{"compound": "ZrNi₄Zn", "space_group": "No. 216", "system": "+0.8% (110) biaxial strain", "method": "vdW-DF-cx", "volume [Å³ per atom]": 12.6}
{"compound": "Ti₂N₂O", "space_group": "No. 36", "system": "-4.5% [100] uniaxial strain", "method": "PET-OMat-S (machine-learned potential)", "volume [Å³ per atom]": 16.4}
{"compound": "Zn₃CdS₂SeTe", "space_group": "No. 8", "method": "PET-OMAD-S (machine-learned potential)", "volume [Å³ per atom]": 23.4}
{"compound": "ordered W₀.₂₅Mo₀.₇₅", "space_group": "No. 10", "system": "-1.2% [001] uniaxial strain", "method": "EAM (force field)", "volume [Å³ per atom]": 15.7}
{"compound": "MgCdZnO3", "space_group": "P3m1", "system": "-2% biaxial strain in the (11-20) plane", "method": "SevenNet-0 (machine-learned potential)", "volume [Å³ per atom]": 10.9}
{"compound": "MoSi3C4", "space_group": "P3m1", "method": "PET-OMAD-S (machine-learned potential)", "volume [Å³ per atom]": 10.9}
{"compound": "Ni₆BPb₂", "space_group": "No. 189", "method": "GGA-PBE", "volume [Å³ per atom]": 13.7}
{"compound": "HfZr₂TiSe₈", "space_group": "No. 10", "system": "-1% (100) biaxial strain", "method": "r2SCAN+D3(BJ)", "volume [Å³ per atom]": 24.1}
{"compound": "BaCaTi₂O₆", "space_group": "No. 123", "method": "CHGNet 0.3.0 (machine-learned potential)", "volume [Å³ per atom]": 12.4}
{"compound": "face-centered cubic aluminium", "system": "external pressure of 9 GPa", "method": "r²SCAN", "volume [Å³ per atom]": 14.6, "experimental value": "Al (Fm-3m) at ambient pressure: volume 16.60 Å³/atom (diffraction)"}
{"compound": "CrMnPGe", "space_group": "No. 156", "method": "PET-OMat-S (machine-learned potential)", "remark": "not the ground state", "volume [Å³ per atom]": 13.0}
{"compound": "Ba₃HfTi₂O₉", "space_group": "No. 38", "system": "-1.2% [001] uniaxial strain", "method": "GGA-PBEsol", "volume [Å³ per atom]": 13.2}